First-principles data

Calculations on the Co-Cu-Al compound CoCuAl$_{3}$ [P3m1] with PBEsol yield an elastic stiffness c33 of 293.2 GPa, an elastic stiffness c44 of 85.26 GPa, an unscreened plasma energy averaged over polarisation directions of 4.721 eV, an intraband plasma energy for polarisation parallel to the basal plane of 5.114 eV, a Drude ħω_p (c-axis component) of 3.814 eV and a ⟨ρλ⟩ (orientational average) of 15.33 10⁻¹⁶ Ω m².

With PBEsol, we obtain for the Ti-Cu-Al compound Ti$_{2}$CuAl [P4/mmm] an elastic stiffness c33 of 182.8 GPa, an elastic stiffness c44 of 106.4 GPa, an unscreened plasma energy averaged over polarisation directions of 3.772 eV, an intraband plasma energy for polarisation parallel to the basal plane of 4.092 eV, a Drude ħω_p (c-axis component) of 3.032 eV and a ⟨ρλ⟩ (orientational average) of 11.88 10⁻¹⁶ Ω m².

Calculations on the Sc-Au-Al compound ScAuAl [P6$_{3}$mc] with PBEsol yield an elastic stiffness c33 of 108.5 GPa, an elastic stiffness c44 of 52.55 GPa, an isotropic Poisson ratio (VRH) of 0.272, a polycrystalline P-wave velocity of 4.670 km s⁻¹, a v$_{t}$ (polycrystal) of 2.612 km s⁻¹ and an elastic Debye temperature θ$_{D}$ of 330.7 K.

With PBEsol, we obtain for zircon-type LuPO4 [I41/amd] (at 12 GPa) an elastic stiffness c33 of 446.4 GPa, an elastic stiffness c44 of 90.26 GPa, an isotropic Poisson ratio (VRH) of 0.343, a polycrystalline P-wave velocity of 6.780 km s⁻¹, a v$_{t}$ (polycrystal) of 3.314 km s⁻¹ and an elastic Debye temperature θ$_{D}$ of 502.4 K. When LuPO4 (I41/amd) at ambient pressure is measured, the C33 is 382 GPa (Brillouin scattering), the C44 is 84.6 GPa (Brillouin scattering), the Poisson's ratio is 0.31 (Hill average of elastic constants measured by Brillouin scattering), the longitudinal speed of sound is 6.396 km/s (single crystal, Hill average of earlier measured single-crystal elastic constants), the transverse speed of sound is 3.351 km/s (single crystal, Hill average of earlier measured single-crystal elastic constants) and the Debye temperature is 495.1 K (single crystal, from elastic constants).

With LDA, we obtain for trigonal magnesium arsenide an elastic stiffness c33 of 97.03 GPa, an elastic stiffness c44 of 28.22 GPa, an isotropic Poisson ratio (VRH) of 0.306, a polycrystalline P-wave velocity of 5.120 km s⁻¹, a v$_{t}$ (polycrystal) of 2.707 km s⁻¹ and an elastic Debye temperature θ$_{D}$ of 328.6 K.

With PBEsol, we obtain for the tantalum vanadium molybdenum phosphide TaVMoP$_{3}$ [P-6] an elastic stiffness c33 of 441.0 GPa, an elastic stiffness c44 of 203.7 GPa, an unscreened plasma energy averaged over polarisation directions of 3.556 eV, an intraband plasma energy for polarisation parallel to the basal plane of 3.448 eV, a Drude ħω_p (c-axis component) of 3.761 eV and a ⟨ρλ⟩ (orientational average) of 15.10 10⁻¹⁶ Ω m².

Calculations on brucite MgH$_{2}$O$_{2}$ (at 3 GPa) with PBE+D3(BJ) yield an elastic stiffness c33 of 113.7 GPa, an elastic stiffness c44 of 38.41 GPa and an isotropic Poisson ratio (VRH) of 0.222. Experiment gives MgH2O2 (brucite, trigonal, P-3m1) at ambient pressure a C33 of 46.3 GPa (single crystal, 300 K, Brillouin scattering) and a C44 of 21.7 GPa (single crystal, 300 K, Brillouin scattering).

With r2SCAN, we obtain for the hafnium zirconium niobium nitride HfZrNb$_{2}$N$_{4}$ [P-6m2] an elastic stiffness c33 of 600.1 GPa, an elastic stiffness c44 of 137.0 GPa, an isotropic Poisson ratio (VRH) of 0.260, a polycrystalline P-wave velocity of 7.409 km s⁻¹, a v$_{t}$ (polycrystal) of 4.218 km s⁻¹ and an elastic Debye temperature θ$_{D}$ of 623.8 K.